With r2SCAN meta-GGA, we obtain for Ca2Pt3PdSi4 (C222) a lattice constant a of 5.908 Å, a lattice constant b of 5.926 Å and a lattice constant c of 9.919 Å.
Calculations on BaRbBr3 (Pmmn) with HSE06 hybrid DFT yield a lattice constant a of 4.982 Å, a lattice constant b of 7.956 Å and a lattice constant c of 10.42 Å.
Calculations on TiTaPt2Al4 (Pmm2) with r2SCAN meta-GGA yield a lattice constant a of 3.700 Å, a lattice constant b of 3.944 Å and a lattice constant c of 8.458 Å.
Calculations on As substituting for O (4-fold site) in KSbP2O8 (R-3) (1 in 32) with r2SCAN meta-GGA yield a lattice constant a of 4.821 Å, a lattice constant c of 26.48 Å, a mean distance from the doped site to its nearest neighbour of 2.168 Å and a change in volume per atom of 5.732 %.
With r2SCAN meta-GGA, we obtain for FeGe3 (P-1) a lattice constant a of 4.619 Å, a lattice constant b of 4.679 Å, a lattice constant c of 6.359 Å, a density of 7.245 g/cm³, a mean distance to the nearest neighbour of 2.398 Å and a shortest distance between two atoms of 2.366 Å.
With r2SCAN meta-GGA, we obtain for a scandium-for-barium substitution (Sc_Ba) (10-fold site) in CdBa2S3 (Pnma) (1 of 16 replaced) a lattice constant a of 8.999 Å, a lattice constant b of 4.413 Å, a lattice constant c of 17.04 Å, a mean distance from the doped site to its 10 nearest neighbours of 3.475 Å and a change in volume per atom of -0.772 %.
Calculations on CrPd3 (Fmmm) with r2SCAN meta-GGA yield a lattice constant a of 5.491 Å, a lattice constant b of 5.503 Å and a lattice constant c of 15.62 Å.
With r2SCAN meta-GGA, we obtain for Cd4Zn2Se5Te (P3m1) a lattice constant a of 4.262 Å and a lattice constant c of 21.18 Å.
Calculations on InAu2La3Mg3 (P31m) with r2SCAN meta-GGA yield a lattice constant a of 7.708 Å and a lattice constant c of 4.575 Å.
Calculations on a phosphorus-for-carbon substitution (P_C) in beta-CdC2O4 (1 of 8 replaced) with HSE06 hybrid DFT yield a lattice constant a of 5.905 Å, a lattice constant b of 5.494 Å, a lattice constant c of 6.438 Å, a mean distance from the doped site to its 2 nearest neighbours of 1.494 Å and a change in volume per atom of 1.452 %.
Calculations on a phosphorus-for-nitrogen substitution (P_N) in IrLaSiN (P4/nmm) (1 of 8 replaced) with r2SCAN meta-GGA yield a lattice constant a of 4.039 Å, a lattice constant c of 8.346 Å, a mean distance from the doped site to its nearest neighbour of 2.157 Å and a change in volume per atom of 2.658 %.
Calculations on AgNa2Cl3 (I4/mmm) with HSE06 hybrid DFT yield a lattice constant a of 3.979 Å, a lattice constant c of 16.87 Å, a density of 3.235 g/cm³, a mean distance to the nearest neighbour of 2.794 Å and a shortest distance between two atoms of 2.785 Å.
Calculations on a niobium-for-vanadium substitution (Nb_V) in layered perovskite VSr2O4 (1 of 5 replaced) with r2SCAN meta-GGA yield a lattice constant a of 3.848 Å, a lattice constant c of 12.71 Å, a mean distance from the doped site to its 6 nearest neighbours of 1.974 Å and a change in volume per atom of 2.899 %.
With r2SCAN meta-GGA, we obtain for YRh2Pt (C2/m) a lattice constant a of 9.097 Å, a lattice constant b of 5.252 Å and a lattice constant c of 9.272 Å.
Calculations on Cu3Ni2Mg (P6/mmm) with r2SCAN meta-GGA yield a lattice constant a of 4.734 Å and a lattice constant c of 4.023 Å.
With r2SCAN meta-GGA, we obtain for Ti substituting for Ta in TaWGe (P31m) (1 in 9) a lattice constant a of 7.051 Å, a lattice constant c of 3.320 Å, a mean distance from the doped site to its 13 nearest neighbours of 2.923 Å and a change in volume per atom of -0.186 %.
With DFT (PBEsol), we obtain for NiCu6W (P4/mmm) a lattice constant a of 3.633 Å, a lattice constant c of 7.200 Å, a density of 10.90 g/cm³, a mean distance to the nearest neighbour of 2.524 Å and a mean distance from Cu to its 12 nearest neighbours of 2.561 Å.
Calculations on an indium-for-tantalum substitution (In_Ta) in 211 MAX phase AlTa2C (1 of 16 replaced) with r2SCAN meta-GGA yield a lattice constant a of 3.081 Å, a lattice constant c of 14.05 Å, a mean distance from the doped site to its 3 nearest neighbours of 2.473 Å and a change in volume per atom of 1.103 %.
With r2SCAN meta-GGA, we obtain for an antimony-for-tellurium substitution (Sb_Te) (next to 4 Zn) in Zn2HgS2Te (P3m1) (1 of 8 replaced) a lattice constant a of 4.060 Å, a lattice constant c of 20.50 Å, a mean distance from the doped site to its 4 nearest neighbours of 2.551 Å and a change in volume per atom of -0.298 %.
In the lab, RuSi (P213) shows a = 4.707 Å (B20). Calculations on FeSi-type RuSi (P213) with r2SCAN meta-GGA yield a lattice constant a of 4.705 Å.
Calculations on a bismuth-for-technetium substitution (Bi_Tc) in TcSrO3 (C2/m) (1 of 6 replaced) with HSE06 hybrid DFT yield a lattice constant a of 12.80 Å, a lattice constant b of 5.814 Å, a lattice constant c of 4.282 Å, a mean distance from the doped site to its 5 nearest neighbours of 2.190 Å and a change in volume per atom of 3.525 %.
With r2SCAN+rVV10, we obtain for GaYI4 (C2/m) a lattice constant a of 15.62 Å, a lattice constant b of 4.401 Å, a lattice constant c of 7.963 Å, a density of 4.622 g/cm³, a mean distance to the nearest neighbour of 3.043 Å and a β of the conventional cell of 119.0 °.
With r2SCAN meta-GGA, we obtain for a magnesium-for-lead substitution (Mg_Pb) in plattnerite (PbO2) (1 of 8 replaced) a lattice constant a of 4.965 Å, a lattice constant c of 3.373 Å, a mean distance from the doped site to its 6 nearest neighbours of 2.100 Å and a change in volume per atom of -1.733 %.
With r2SCAN meta-GGA, we obtain for Mo3Ru (Pm-3n) a lattice constant a of 4.958 Å.
With HSE06 hybrid DFT, we obtain for Zn3Cd4S6Se (R3m) a lattice constant a of 4.034 Å and a lattice constant c of 70.06 Å.
Calculations on Pb substituting for Si (next to 6 Hf and 2 Si) in HfSi2 (C2/c) (1 in 20) with r2SCAN meta-GGA yield a lattice constant a of 3.691 Å, a lattice constant b of 14.74 Å, a lattice constant c of 3.674 Å, a mean distance from the doped site to its 8 nearest neighbours of 2.862 Å and a change in volume per atom of 2.933 %.
With r2SCAN meta-GGA, we obtain for Nb substituting for Ti (next to 2 Co, 4 Cu and 8 Ti) in Ti2CoCu (P4mm) (1 in 16) a lattice constant a of 3.049 Å, a lattice constant c of 5.973 Å, a mean distance from the doped site to its 14 nearest neighbours of 2.863 Å and a change in volume per atom of 0.350 %.
In the lab, Te2O3F2 (P-1) shows a = 5.153, b = 6.257, c = 6.888 Å (single crystal, single-crystal X-ray diffraction, on the paper's own axes). Calculations on Te2O3F2 (P-1) with HSE06+D3 yield a lattice constant a of 5.223 Å, a lattice constant b of 6.234 Å, a lattice constant c of 6.985 Å, a density of 5.390 g/cm³, a mean distance to the nearest neighbour of 1.902 Å and a mean spacing of the layers of 6.465 Å.
Calculations on Sb3Se2 (C2/m) with r2SCAN meta-GGA yield a lattice constant a of 7.156 Å, a lattice constant b of 4.143 Å, a lattice constant c of 10.19 Å, a density of 6.086 g/cm³, a mean distance to the nearest neighbour of 2.871 Å and a mean distance from Se to its 6 nearest neighbours of 3.143 Å.
With r2SCAN meta-GGA, we obtain for a manganese-for-palladium substitution (Mn_Pd) (site 2 of 3) in Bi2Pd3S2 (C2/m) (1 of 12 replaced) a lattice constant a of 11.86 Å, a lattice constant b of 8.415 Å, a lattice constant c of 8.305 Å, a mean distance from the doped site to its 2 nearest neighbours of 2.281 Å and a change in volume per atom of -0.069 %.
Calculations on a tungsten-for-scandium substitution (W_Sc) in FeZr2Sc (Pnma) (12.5% W substitution) with r2SCAN meta-GGA yield a lattice constant a of 6.258 Å, a lattice constant b of 8.884 Å, a lattice constant c of 5.704 Å, a mean distance from the doped site to its 2 nearest neighbours of 2.380 Å and a change in volume per atom of -1.392 %.
With r2SCAN+D3(BJ), we obtain for Sn2NbHfS8 (Pm) a lattice constant a of 8.613 Å, a lattice constant b of 3.572 Å, a lattice constant c of 8.640 Å, a density of 4.794 g/cm³, a mean distance to the nearest neighbour of 2.516 Å and a β of the conventional cell of 94.18 °.